Computed values

HSE06+D3(BJ) run on Ti4Ta4TeSe3 (I4mm) finished: calculated band gap = 0.00 eV
SevenNet-l3i5 (machine-learned potential) run on CsOsF6 (R-3m), +1% [1-100] uniaxial strain finished: energy difference ΔE with respect to the unstrained lattice = 0.154 meV per atom, axial stress under uniaxial loading (tensile positive) = 0.248 GPa
r²SCAN run on Ag2CuF4 (Cmce), +0.5% biaxial strain in the (001) plane finished: orientationally averaged effective hole mass (harmonic average) = 1.748 m₀, maximum spin magnetic moment on a single atom = 0.716 μ_B, energy difference ΔE with respect to the unstrained lattice = 0.119 meV per atom, mean in-plane stress σ_∥ (positive = tensile) = 0.336 GPa
PET-MAD-S 1.6+D3(BJ) (machine-learned potential) run on Zn2Hg4SSe5 (P3m1) finished: min. optical phonon freq. at Γ (imag. as negative) = 16.49 cm-1
r²SCAN run on Mn5CoNi (R3m), -2% equibiaxial strain in (0001) finished: (0001) out-of-plane strain = 1.069 %
PET-OMat-S (machine-learned potential) run on Cu3Au-type Mn3Ge finished: polycrystalline shear modulus in the Voigt-Reuss-Hill approximation = 69.45 GPa, E_Hill = 182.7 GPa, c11 = 205.2 GPa, c12 = 144.2 GPa, c44 = 119.3 GPa, ν (Hill average) = 0.315
PBEsol+SOC run on L10 CoPt (P4/mmm) finished: average DOS within approximately ±0.2 eV of the Fermi level = 1.157 states/eV per atom, maximum spin magnetic moment on a single atom = 1.792 μ_B, maximum absolute local orbital moment = 0.088 μ_B; vs measured: ordered moment = 1.7 μB (for Co, on a powder)
PBEsol+DMFT run on Co2Ni3 (I4/mmm), in the Rh2Ni3 lattice finished: calculated band gap = 0.00 eV